Computed values

## lithium aluminum zirconium oxide LiAlZrO4 (space group Imma, #74), (110) surface
r2SCAN results
valence band maximum below the vacuum level: 5.8 eV

## intermetallic Ba3Pd2Zn3 (space group Cmcm, #63), v_Zn^{0}
PBEsol results
net magnetic moment of the vacancy supercell relative to the pristine supercell: 0.00 μB

## pyrochlore Ho2Mn2O7
r2SCAN+rVV10 results
ρ_calc: 7.68 g cm⁻³
formation energy with respect to competing phases: -63 meV per atom

## Ba2MgAsP (space group Cmc2_1, #36)
DD-r2SCANH with spin-orbit coupling results
minimum direct energy gap less the fundamental gap with the dielectric-dependent hybrid DD-r²SCANH: 0.25 eV

## magnesium zinc telluride MgZn2Te3 (space group Cc, #9)
r2SCAN with spin-orbit coupling results
r2SCAN Rashba fraction of the CBM spin texture: 0.00 %
valley splitting at the valence band maximum (r2SCAN): 0.000 meV

## η-Mo4O11, (101) surface
r2SCAN results
surface energy σ: 0.8 J/m²

## copper gallium telluride Cu2GaTe3 (space group Imm2, #44), (010) surface
r2SCAN results
remark: on (010), next to Cu and Te
DFT-r2SCAN reaction barrier for H2 dissociation starting from the free molecule and clean surface: 1.48 eV
r²SCAN transition state energy for dissociative chemisorption of H2: 1.48 eV
dissociative chemisorption energy of H2 with fragments on neighbouring sites at the r²SCAN level: 0.97 eV

## zirconium aluminum silicide Zr40AlSi24 (space group Pm, #6), ISPIN = 1
r2SCAN results
calculated band gap: 0.0 eV

## cadmium manganese telluride Cd4MnTe5 (space group I-4, #82), (132) surface
r2SCAN+rVV10 results
surface energy σ: 0.4 J/m²

## thallium lanthanum zirconium oxide TlLaZrO4 (space group P4/nmm, #129), (001) surface
band alignment in G0W0 (on r2SCAN's bands) results
G₀W₀ ionization energy (IE) of the lowest-energy facet: 5.19 eV
depth of the G0W0 quasiparticle conduction band edge below the vacuum level: 1.74 eV

## rock-salt ScS, (100) surface
r2SCAN results
r2SCAN molecular adsorption energy of H2: -0.12 eV

## intermetallic Y4CoGa12 (space group Im-3m, #229), B_i
r2SCAN results
remark: with the framework broken
binding energy for single-B insertion: -1.45 eV

## CuSCN (space group P6_3mc, #186), Bi_S
r2SCAN, against HSE06's band edges results
donor level below the CBM: 2.51 eV
acceptor ionisation energy (EA − EV): 1.56 eV
energy separation between the deepest defect level and the nearest band edge: 1.56 eV

## (NH4)2C4O6N8·2H2O (space group P-1)
r2SCAN+rVV10 results
heat of formation: -0.4 eV/atom

## intermetallic LaNi3Zn2 (space group P6/mmm, #191)
r2SCAN results
mean atomic volume: 15 Å3/atom

## intermetallic Ca3Pd2 (space group R-3, #148)
PBEsol results
shear modulus μ: 20 GPa
E: 52 GPa

## intermetallic Hf3ZrTc2 (space group P4/mmm, #123)
r2SCAN results
bulk modulus B: 138 GPa

## AgCd2AlTe4 (space group I-42m), As on Te's site
the study of a defect (r2SCAN+rVV10, against HSE06's band edges, with one trapped carrier's self-interaction removed) results
defect formation enthalpy at mid-gap EF under the growth conditions most favourable to the defect: 0.72 eV

## MgRuB (space group P6222)
r2SCAN+rVV10 results
ρ_calc: 5.59 g cm⁻³
formation energy with respect to competing phases: 218 meV per atom
cohesive energy: 5.01 eV/atom
DOS at the Fermi level: 0.50 per eV per atom

## LiTiCoSi (space group F-43m)
r2SCAN+rVV10 results
heat of formation: -0.6 eV/atom

## ZrGeTe (space group P4/nmm)
LDA results
bulk modulus B: 106 GPa

## Bi2Sn3Te6 (space group R-3m), neutral Te vacancy, Te-rich
r2SCAN+rVV10 results
formation energy: 1.8 eV

## In24As7PO56 (space group C2)
r2SCAN results
net magnetization: 0.0 Bohr magnetons per atom

## Ca3SbN (space group Pm-3m, #221)
r2SCAN results
mean atomic volume: 23 Å3/atom
experimental value: volume 22.87 Å³/atom (diffraction)